Computed values

| Formula | Symmetry | Case | Theory | Result | experimental value |
|---|---|---|---|---|---|
| calcite-type BaCO₃ | - | - | PBE0 | cell volume per atom 17.1 Å3/atom | BaCO3 (Pnma): volume = 15.22 Å³/atom (diffraction) |
| Ba2 Eu1 O6 Sb1 | I4/m | - | r2SCAN+rVV10 | volumetric mass density 7.02 g/cc; decomposition energy (negative if stable) -110 meV/atom; cohesion energy 5.50 eV atom⁻¹ | Ba2 Eu1 O6 Sb1 (Fm-3m): density = 6.996 g/cm³ |
| Al5 Mo1 N4 | P3m1 | - | DFT (r2SCAN) | net spin moment 0.00 μB/atom | - |
| Ca1 Cr1 F4 | P4/mcc | - | DFT (r2SCAN) | cell volume per atom 13.8 Å3/atom | - |
| Cr1 Fe1 Li2 S4 | P2/m | transition: Néel | r2SCAN linear response | paramagnetic Curie temperature θ_p from linear-response theory -441 K | - |
| Al3 Co3 Fe1 Pt1 | R3̄m | - | DFT (r2SCAN) | heat of formation -0.55 eV atom⁻¹ | - |
| SrAuGe | P-6m2 | no spin | DFT (r2SCAN) | bulk modulus K 58 GPa | - |
| Ag2 Ge1 Se4 Sr1 | I222 | - | DFT-PBE | cell volume per atom 26.5 Å3/atom | - |